DFT results

Sc2ZnGeO6 (space group R3), +5.4% shear strain between [11-20] and [1-100]
functional: HSE06 hybrid DFT
calculated band gap: 5.2 eV

CrWPt8Pd2 (space group Fmmm)
functional: HSE06 hybrid DFT
calculated band gap: 0.0 eV

ordered Si0.5Ge0.25Sn0.25 (space group Fmm2), at 2 GPa
functional: HSE06 hybrid DFT
calculated band gap: 0.4 eV

ordered In0.25Al0.75N (space group P3m1), +2% uniaxial strain along [0001]
functional: r2SCANh
calculated band gap: 2.3 eV

KBiTi2O6 (space group Pmm2)
functional: vdW-DF
calculated band gap: 2.8 eV
expt.: K0.5Bi0.5TiO3 (alloy, P4mm): optical gap 3.01 eV (ceramic, direct, (αhν)^2 plot, UV-visible Tauc plot)

SrFe2C2 (space group I4/mmm)
functional: HSE06 hybrid DFT
calculated band gap: 0.0 eV

NaTl3Br4 (space group Cmmm), +1% uniaxial strain along [010]
functional: HSE06 hybrid DFT
calculated band gap: 2.8 eV

ordered AlAs0.5Sb0.5 (space group P3m1), -2.4% biaxial strain in the (10-10) plane
functional: HSE06 hybrid DFT
calculated band gap: 0.7 eV

In5As2PSO2 (space group Pmm2)
functional: N12
calculated band gap: 0.0 eV

KRbZrClI3Br2 (space group P1)
functional: DFT-LDA
calculated band gap: 1.8 eV

SnS2 (stannic sulfide) (space group Fd-3m)
functional: WC
calculated band gap: 1.2 eV
expt.: SnS2 (2H polytype, hexagonal layered, P-3m1): band gap 2.25 eV (single crystal, 300 K, FTIR optical absorption)

TaPt3Zn2 (space group P4/mmm)
functional: HSE06 hybrid DFT
calculated band gap: 0.0 eV